Calculated properties

crystal; symmetry; system; method; remark; result; measured
orthorhombic FePO4; Cmcm, #63; ion: H, by: interstitial, directions: 1; r²SCAN (on a learned potential's structures, which DFT didn't relax again where its forces were small, with any size correction from that potential's own relaxations); -; interstitial H migration barrier along the lowest-energy path 0.146 eV; -
tetragonal Ba2AgScO4; P4/mmm, #123; (1 0 1) surface plane; r2SCAN; -; surface energy per unit area 0.8 J/m2; -
tetragonal YNi2Si2; I4/mmm, #139; -; r2SCAN; -; heat of formation -0.9 eV atom⁻¹; -
Sc5Sb2Te; Pnma; -; r²SCAN+rVV10; -; "crystallographic density Dx 5.42 g/cm^3; energy relative to competing phases 10 meV/atom; cohesive energy (E_coh) 4.66 eV atom⁻¹; density of states at the Fermi energy 0.69 per eV per atom"; -
monoclinic Re2Fe3Al4; C2/m, #12; (3 1 0) surface plane; r2SCAN; -; work function Φ 4.7 eV; -
hexagonal SrB2; P6/mmm, #191; -; r2SCAN; -; magnetization M 0.0 μB/atom; -
cubic CsAlO2; Fd-3m, #227; -; HSE06+D3; -; magnetization M 0.0 μB/atom; -
NaCoPO4; Pnma; -; r²SCAN+rVV10; -; heat of formation -2.2 eV atom⁻¹; -
Mg3MoO6; R3; -; r2SCAN; -; "crystallographic density Dx 4.22 g/cm^3; energy relative to competing phases 43 meV/atom; cohesive energy (E_coh) 5.42 eV atom⁻¹"; -
cubic ordered AlSb0.125As0.875; F-43m, #216; -; HSE06 with spin-orbit coupling where it matters, averaged at 300 K, over all directions; -; HSE06 mean hole effective mass mh* 0.50 m_e; -
rhombohedral Pt15Sc16RuO56; R-3m, #166; -; r2SCAN; -; V/N 11 Å³ per atom; -
rhombohedral ordered MgSe0.75S0.25; R3m, #160; Ge interstitial; the study of a defect (r²SCAN+rVV10, against HSE06's band edges); -; "energy of formation of the defect with the Fermi energy at the gap centre, in the growth limit that favours it 3.22 eV; interstitial formation energy at mid-gap (elemental reference) 3.22 eV"; -
tetragonal Cs7TlPd4I24; I-42m, #121; -; HSEsol; -; magnetization M 0.0 μB/atom; -
alpha-Si3N4; P31c; -; SCAN; -; heat of formation -1.3 eV atom⁻¹; formation enthalpy = -850.9 kJ/mol (α)
La16Bi15InO48; R3; -; B3LYP; with spin-orbit coupling; energy relative to competing phases 110 meV/atom; -
trigonal AlGeTe3; P-31m, #162; -; r²SCAN+rVV10; -; "crystallographic density Dx 5.37 g/cm^3; energy relative to competing phases -2 meV/atom; cohesive energy (E_coh) 3.36 eV atom⁻¹"; -
tetragonal Ga3GeAs4; I-42m, #121; -; r²SCAN+rVV10; -; area fraction of {001} facets in the Wulff shape 5.8 %; -
rhombohedral Hf2AuAl3; R-3m, #166; (01-15) surface plane; r2SCAN; -; surface energy per unit area 1.9 J/m2; -
monoclinic Y2GaCrO6; P21/c, #14; -; r2SCAN; -; bulk modulus 205 GPa; -
hexagonal LaGa2; P6/mmm, #191; -; r²SCAN+rVV10; -; "shear elastic modulus 60 GPa; Young's modulus 142 GPa"; -
monoclinic Cu2MgSiTeSe3; Cm, #8; (0 0 1) surface plane; r2SCAN; -; surface energy per unit area 0.3 J/m2; -
CaReN3; C2/c; (110) surface; r2SCAN; -; valence band maximum below the vacuum level 5.4 eV; -
tetragonal RuGa3; P42/mnm, #136; -; r2SCAN; -; V/N 18 Å³ per atom; volume = 17.56 Å³/atom (diffraction)
tetragonal ZrSiTe; P4/nmm, #129; -; r²SCAN+D4; -; V/N 23 Å³ per atom; volume = 21.58 Å³/atom (diffraction)
antifluorite K2Se; -; -; r²SCAN+rVV10; -; "crystallographic density Dx 2.35 g/cm^3; energy relative to competing phases -175 meV/atom; cohesive energy (E_coh) 2.81 eV atom⁻¹"; density = 2.29 g/cm³, cohesive energy = 2.7 eV per atom (heats of formation)
cubic MnRuBe4; F-43m, #216; -; r2SCAN; -; heat of formation -0.4 eV atom⁻¹; -
monoclinic Rb2(OH)Br; P21/m, #11; -; HSE06; -; calculated band-gap energy 5.0 eV; -
LiAlTe2; I-42d; -; r2SCAN; -; "crystallographic density Dx 3.98 g/cm^3; energy relative to competing phases -57 meV/atom; cohesive energy (E_coh) 3.28 eV atom⁻¹"; -
triclinic V2P4S13; P-1, #2; -; r²SCAN+rVV10; -; interlayer slip barrier per unit area 2.69 meV/Å^2; -
monoclinic RbAuSnSe3; C2/m, #12; -; r²SCAN+rVV10; -; "crystallographic density Dx 5.51 g/cm^3; energy relative to competing phases 42 meV/atom; cohesive energy (E_coh) 3.32 eV atom⁻¹"; -
orthorhombic Ge4S9; Pca21, #29; -; r²SCAN+rVV10; -; magnetization M 0.0 μB/atom; -
orthorhombic NbWB; Cmcm, #63; -; r2SCAN; -; "crystallographic density Dx 12.34 g/cm^3; energy relative to competing phases 19 meV/atom; cohesive energy (E_coh) 7.41 eV atom⁻¹; density of states at the Fermi energy 0.30 per eV per atom"; -